PBE gives Sc2In3AlN6 in Cm (-3.6% biaxial strain in the (001) plane) a volume of 11.5 Å³ per atom.

LDA predicts that HfN$_{2}$Ti in P4/mmm, no. 123 has a density of electronic states g(E) within roughly 0.2 eV on either side of the Fermi level of 0.394 states/eV per atom and a mean Fermi speed of 7.612 10⁵ m/s.

LDA predicts that zinc-blende HgSe in F-43m (+1.2% biaxial strain in the (111) plane) has a wavenumber of the lowest-lying optical phonon at the Brillouin zone centre (negative if imaginary) of 132.4 cm^-1.

PBE predicts that KNbO$_{3}$ in P4mm, no. 99 (-2.4% biaxial strain in the (001) plane, other dimensions held) (remark: without LO-TO splitting) has an ω$_{max}$(Γ) of 662 cm^-1. In the lab, unstrained KNbO3 (orthorhombic perovskite, Amm2) shows a highest zone-centre phonon of 602 cm⁻¹ (ceramic, 300 K, Raman scattering).

PBE+D2 gives AlN$_{2}$Sc in P4/mmm, no. 123 a calculated band gap E$_{g}$ of 0.74 eV.

PBE gives BiMn$_{2}$Ti in I4/mcm, no. 140 a ΔE$_{f}$ of 0.34 eV per atom.

optB88-vdW predicts that Mg2HgZnS4 in P4mm has a density of electronic states g(E) within roughly 0.2 eV on either side of the Fermi level of 0.083 states/eV per atom.

PBEsol+D3(BJ) predicts that Ba$_{2}$F$_{3}$H$_{3}$Na$_{2}$ in P$\bar{4}$m2, no. 115 (at 6 GPa) has a volume of 13.0 Å³ per atom.